DFT results

Experiment gives As2O3 (P21/c) a bulk modulus of 21 GPa (synchrotron powder diffraction in helium to 30 GPa). r²SCAN+D4 predicts that claudetite (diarsenic trioxide) has a bulk modulus of 20 GPa.
r²SCAN+rVV10 predicts that the Cs2(N3)I(101) surface (space group P4/mbm, tetragonal) has a surface energy of 0.29 J/m².
r2SCAN meta-GGA predicts that Ti8N11 (space group C2/m, monoclinic) has a density of 4.28 g/cm³, a cohesive energy of 6.23 eV/atom and a states at Fermi level of 0.27 per eV per atom.
r2SCAN meta-GGA gives the Mn3NiSb3(102) surface (space group Pnma, orthorhombic) a surface energy of 0.81 J/m².
r2SCAN meta-GGA gives Sc2B2Cl (space group P6_3/mmc, hexagonal) a shear modulus of 104 GPa and a Young's modulus of 241 GPa.
r2SCAN meta-GGA gives ScCu (space group Cmcm, orthorhombic) a density of 5.14 g/cm³, an energy above competing phases of 31 meV/atom, a cohesive energy of 4.20 eV/atom and a states at Fermi level of 0.81 per eV per atom.
r2SCAN meta-GGA predicts that Ac4Be3O9 (space group I2_13, cubic) has a net moment of 0.00 μB per atom.
r2SCAN meta-GGA gives Ni3In2Se (space group R-3m) a volume of 18.7 Å³ per atom.
r2SCAN meta-GGA gives BaLaRhTiO6 (space group P2_1/m, monoclinic) an energy of formation of -2.92 eV per atom.
HSE06 hybrid DFT predicts that CsTiTaO5 (space group Pnma) has a calculated band gap of 4.76 eV.
HSE06 hybrid DFT predicts that half-Heusler HfNiPb has a calculated band gap of 0.29 eV.
r2SCAN meta-GGA gives Mo4Cr4Mn4Si23 (space group C2, monoclinic) an energy of formation of -0.26 eV per atom.
HSEsol predicts that CsTiO(OH)3 (space group R-3m, rhombohedral) has an energy of formation of -1.95 eV per atom.
HSE06 hybrid DFT predicts that Sr11Pb4Ti10O35 (space group I4, tetragonal) has a calculated band gap of 2.94 eV.
r2SCAN meta-GGA gives the Hf2Sn(10-10) surface (space group P6_3/mmc, hexagonal) a work function of 3.76 eV.
r2SCAN meta-GGA predicts that the BaCaPd4Si4(001) surface (space group P4/mmm, tetragonal) has a surface energy of 0.82 J/m².
r2SCAN meta-GGA predicts that Lu3ZnPO3F2 (space group R-3m, rhombohedral) has a net moment of 0.00 μB per atom.
r2SCAN meta-GGA gives the (10-12) surface of Tb2Ir3Si (space group P63/mmc) a surface energy of 1.61 J/m².
r2SCAN meta-GGA gives Ni2Sn (space group P6_3/mmc, hexagonal) an energy of formation of -0.10 eV per atom.
r²SCAN+rVV10 predicts that Pb2LuTaO6 (space group P21/c) has a net moment of 0.00 μB per atom.
r²SCAN+rVV10 gives CaY2HfSe6 (space group Fdd2, orthorhombic) a density of 5.29 g/cm³, an energy above competing phases of 52 meV/atom and a cohesive energy of 5.36 eV/atom.
r2SCAN meta-GGA predicts that NaAlSi2As4 (space group I-4, tetragonal) has a density of 3.63 g/cm³, an energy above competing phases of 145 meV/atom and a cohesive energy of 3.41 eV/atom.
r2SCAN meta-GGA gives La12Ce4OTe31 (space group Cm) a density of 6.61 g/cm³ and a cohesive energy of 4.46 eV/atom.
r2SCAN meta-GGA gives the Ba2PdSi(001) surface (space group P2_1/m, monoclinic) a surface energy of 0.36 J/m².
r2SCAN meta-GGA predicts that La8Ac3Cr4ThN20 (space group P4, tetragonal) has a net moment of 0.00 μB per atom.
r2SCAN meta-GGA predicts that PdGeSe (space group P2_13, cubic) has a bulk modulus of 109 GPa.
r2SCAN meta-GGA predicts that Ti3MoGe4Sb4 (space group C2/m) has a bulk modulus of 116 GPa.
r²SCAN+rVV10 predicts that Cd3AsCl3 (space group Pm) has a net moment of 0.00 μB per atom.
r²SCAN+U predicts that a neutral vacant Si site in SrVSi2O6 (space group C2/c, monoclinic) (silicon-rich environment) has a defect formation energy of 5.05 eV.
r2SCAN meta-GGA predicts that the AcNbO4(001) surface (space group I4_1/a, tetragonal) has an ionization potential of 6.88 eV.
r2SCAN meta-GGA gives Sc6Ta2C7 (space group P4_332, cubic) a density of 6.03 g/cm³, an energy above competing phases of 43 meV/atom, a cohesive energy of 6.92 eV/atom and a states at Fermi level of 0.10 per eV per atom.
r²SCAN+rVV10 predicts that Pb2NbSe2 (space group R3m, rhombohedral) has a net moment of 0.00 μB per atom.